GGA-PBEsol run on gallium(III) phosphide, -1% biaxial strain in the (110) plane finished: atomic volume = 19.8 Å³/atom; vs experiment: unstrained GaP (F-43m): volume = 20.24 Å³/atom (diffraction)
GGA-PBE run on Ni3C [Pnma] finished: computed bandgap = 0.00 eV
GGA-PBEsol run on PtNiTe2 [P-3m1], +0.75% uniaxial strain along [1-100] finished: computed bandgap = 0.00 eV
RPBE+D3 run on B2AsSb [P-4m2, tetragonal] finished: lowest zone-centre optic mode frequency (negative when imaginary) = 153.1 1/cm
GGA-PBEsol run on Co3Cu3In2Bi2 [Pmm2] finished: atomic volume = 16.8 Å³/atom
SevenNet-l3i5 (machine-learned potential) run on Y6ScAlN8 [C2/m, monoclinic] finished: K_0 = 163 GPa
DFT-LDA run on Y2PCl3 [P4/mmm, tetragonal], -4.5% biaxial strain in the (100) plane finished: computed bandgap = 0.00 eV
DFT-LDA run on Sc2GaAlO6 [Cm, monoclinic] finished: lowest zone-centre optic mode frequency (negative when imaginary) = 83.82 1/cm
GGA-PBE run on 2H-silver gallate, -3.6% biaxial strain in the (0001) plane, other dimensions held (remark: without LO-TO splitting) finished: highest optical phonon frequency at Γ = 696 1/cm; vs experiment: unstrained AgGaO2 (3-layer polytype, R-3m): highest zone-centre phonon = 674 cm⁻¹ (powder, Raman)
GW (G0W0@PBE) run on sinoite (disilicon dinitride oxide), -3% biaxial strain in the (001) plane finished: computed direct band gap = 7.649 eV
rVV10 run on Pt2ZrTiS8, ultrathin sheet finished: conduction band minimum below the vacuum level = 5.50 eV
PBE+U run on Mn2SO4F2 [C2/c] finished: max. atomic spin moment m_s = 4.680 μB